First-principles data

ordered Hf0.5Ti0.5O2 (space group P2_1/m, No. 11), (010) face, 7.3 Å thick
functional: WC
ionization potential: 7.34 eV

InN4Sc2Y (space group I4/mmm, No. 139), (100) face, 4.6 Å thick
functional: DFT (PBEsol)
ionization potential: 3.54 eV

orthorhombic GeSe, freestanding sheet, 1L
functional: HSE06@PBE
ionization potential: 4.68 eV
experiment: GeSe (orthorhombic (GeS-type, Pnma)): ionisation energy = 5.47 eV (photoemission)

Al2NP (space group P3m1, No. 156), (11-20) face, 5.2 Å thick
functional: DFT (PBE)
ionization potential: 5.54 eV

beta-O7Si2Y2 (space group C2/m, No. 12), (110) face, 16.1 Å thick
functional: DFT-LDA
ionization potential: 6.54 eV

chalcopyrite AgAlTe2, (110) face, 11.0 Å thick
functional: HSE06@PBE
ionization potential: 5.87 eV

ordered WS1.5Te0.5 (space group Pmc2_1, No. 26), freestanding sheet, 1L
functional: vdW-DF-C09
remark: doubtful
ionization potential: 4.96 eV

ordered MgSn0.5Si0.5N2 (space group I-4, No. 82), (100) face, 4.7 Å thick
functional: DFT (PBE)
ionization potential: 4.38 eV

MoPtSe6Sn (space group R3, No. 146), freestanding sheet, 1L
functional: r2SCAN+rVV10
remark: doubtful
ionization potential: 5.38 eV

Cd2SSe (space group P3m1), (11-20) surface, 8.4 Å film
functional: DFT (PBEsol)
ionization potential: 5.97 eV

Ga3In3S2Se4, freestanding sheet
functional: DFT (PBEsol)
remark: doubtful
ionization potential: 6.04 eV

ordered InSe0.5S0.5 (space group P3m1, No. 156), freestanding sheet, 2 ML
functional: vdW-DF-C09
ionization potential: 5.77 eV